How well do first-principles methods describe CaZn2Ge2 (I4/mmm)?

### Volume
| source | value | notes |
|---|---|---|
| DFT-LDA | 18.02 Å³/atom | calculated |
| DFT (r2SCAN) | 19.18 Å³/atom | calculated |
| DFT (PBEsol) | 18.85 Å³/atom | calculated |
| DFT (PBE) | 19.91 Å³/atom | calculated |
| vdW-DF2 | 22.23 Å³/atom | calculated |
| HSE12 | 19.55 Å³/atom | calculated |
| r2SCAN+rVV10 | 18.92 Å³/atom | calculated |
| r2SCAN+SOC | 19.18 Å³/atom | calculated |
| PET-MAD-S 1.6 (machine-learned potential) | 19.29 Å³/atom | calculated |
| hybrid DFT (HSE06) | 19.63 Å³/atom | calculated |
| measured | 19.23 Å³/atom | diffraction |

### Lattice constant a
| source | value | notes |
|---|---|---|
| DFT (r2SCAN) | 4.254 Å | calculated |
| measured | 4.21 Å | diffraction |